Computed values

Experiment gives VB2 (P6/mmm) a = 2.998, c = 3.056 Å (295 K, diffraction).
Q: What does DFT (PBEsol) give for AlB2-type vanadium diboride [P6/mmm]?
A: The length of lattice vector a is 2.981 angstrom and the cell length c is 2.986 angstrom.

Q: What does LC-ωPBE-D3(BJ)/SMD//B3LYP-D4 with no outer waters give for the reaction [Ge(OH)₄] + C₂H₂O₄ ⇌ [Ge(C₂O₄)(OH)₂(H₂O)₂] in aqueous solution (ligand, in any protonation state: oxalate) (remark: not checked against measurements, and ωB97M-V/SMD's mean absolute error on binding constants is 8.1 log units)?
A: The decimal logarithm of the equilibrium constant K at 25 °C is -3.4.

Task: estimate the HSE06-D3(BJ)//r2SCAN+rVV10 result for the reaction Ni(CNCH3)* + 2 Cl* → Ni vacancy + NiCl2(CNCH3)(g) at a top Ni atom (originally bonded to 5 Cl) on (101̄4)-oriented NiCl₂ surface (1.44 nm² surface cell) (remark: not checked against measurements; another spin state is close in energy).
Answer: energy to desorb the etch product 3.11 eV

Task: estimate the transition-state theory on r2SCAN+rVV10 result for the reaction MoCl5 → MoCl4* + Cl* at a full inhibitor layer of trimethoxy(propyl)silane (bound by Si(nPr)(OMe)3 → SiC6H15O3* + ½ H2; 1.8 per nm²) on bare Pt(111) slab (surface cell area 1.67 nm², p = 10 Pa) (remark: not checked against measurements; from a constrained structure, not a true saddle; the adsorbed precursor is ionized, so this holds only at about one per cell; the inhibitors move aside, over an unknown barrier; the rate leaves out the wait in a deeper state, so may be far too fast; the top may be a constrained point on the way into the layer; with estimated vibrations).
Answer: E_a(from adsorbed state, 400 °C) in the Arrhenius rate law 0.29 eV, lg(A/s⁻¹) for the forward reaction of the adsorbed reactant, T = 400 °C 12.2, log k (base 10, k in s⁻¹) for the surface reaction from the adsorbed state at 400 °C 10.0 and base-10 logarithm of the per-site forward rate in s⁻¹ at 400 °C, assuming no reverse reaction 4.1

Q: What does HSE06 on r2SCAN geometries give for an In atom (bonded to 6 O; 3.66 Å from the defect) at an O vacancy holding one H (charge +1; as H on metal; the missing O was bonded to 2 In and 1 Ga; nearest metals Ga at 1.9 Å, In at 2.2 Å, In at 2.4 Å, Ga at 3.0 Å and Ga at 3.4 Å) in amorphous In-Ga mixed oxide with a molar In-to-Ga ratio of 1:2 (remark: such values missed their lab check, which had only other elements; a learned potential made the glass; the sign means little, as η is near 1)?
A: The quadrupole coupling constant C_Q of ¹¹⁵In is 142 MHz.

Task: estimate the ωB97M-V//ωB97X-D3(BJ) result for gaseous TaCl3(dmae) (name: trichloro(2-dimethylaminoethoxo)tantalum) (remark: not checked against measurements).
Answer: adiabatic ionisation energy 6.18 eV

Task: estimate the ωB97M-V//ωB97X-D3(BJ) result for gaseous MoH2Cl2⁺ (rearranged, cation of: dichlorodihydridomolybdenum) (remark: a ground state's spin is unsure).
Answer: ground-state spin multiplicity (2S + 1) 4

Q: What does DD-RSH-CAM give for Sr_{Zr} in polar orthorhombic zirconium dioxide?
A: The (0/2-) transition level above the valence band is 1.81 eV and the (0/2-) transition level below the conduction band is 4.65 eV.

Q: What does DD-PBE0 on HSE06 geometries give for Mg on Si's site in alpha-quartz SiO2 [P3221] (charge -1, spin 1/2, about C1 symmetry, nucleus: Si with 4 O at 1.60 to 1.62 Å, 3.5 Å from the atom with the most spin) (remark: HSE06, which gave the structure, may spread the hole too far; the isotropic part lacks core polarization)?
A: The isotropic HFCC of ²⁹Si is 1.82 MHz and the silicon-29 dipolar hyperfine coupling constant (A∥ − A_iso)/2 is -0.39 MHz.

Q: What does transition-state theory on rev-vdW-DF2//r2SCAN+rVV10 give for the reaction [C4H12NSi]* + Mo(PhEt)2 → [C4H12NSi]Mo(PhEt)* + PhEt (Mo(PhEt)2 = bis(ethylbenzene)molybdenum) at a full inhibitor layer of bis(dimethylamino)dimethylsilane (bound by SiMe2(NMe2)2 + H* → SiC4H12N* + C2H7N; 1.8 per nm²), less one molecule per cell, on OH-terminated amorphous Al₂O₃ (7.2 OH nm⁻²) (surface cell area 1.11 nm², p = 10 Pa) (remark: not checked against measurements; crowded by its periodic images; from a constrained structure, not a true saddle; one patch of a glass that a learned potential made; the slab has a lower form; with estimated vibrations)?
A: The log k (base 10, k in s⁻¹) for the surface reaction from the adsorbed state at 250 °C is -16.3.

Task: estimate the r2SCAN + Landauer transport result for the Σ25 (430)[001] symmetric tilt grain boundary in fcc Ir (remark: this method missed its lab check; may not be converged).
Answer: area-specific resistance 0.408 fΩ m², mean electron reflection probability 45.3 % and Landauer G/A 1.111 ×10¹⁵ S/m²

Task: estimate the r2SCAN+rVV10 result for one Ne atom in silicon oxycarbide (amorphous, 9 at% C, 0 at% H, model formula Si₄₂C₁₀O₆₄) (remark: not checked against measurements; the glass is a bond-switching model; in some cells the top is approximate, as no saddle converged).
Answer: median permeation activation energy E_P (5 cells, maximum along the most favorable pathway through the glass, measured from the free gas) 0.16 eV, ZPE-corrected permeation barrier (highest point on the lowest-barrier path through the glass, relative to the free gas, median of 5 cells) 0.18 eV, activation energy for diffusion, from the most stable site to the top of the easiest path through the glass (median of 5 cells) 0.31 eV and ZPE-corrected E_a for diffusion (energy maximum on the lowest-barrier route through the amorphous solid, relative to the deepest site, median of 5 cells) 0.33 eV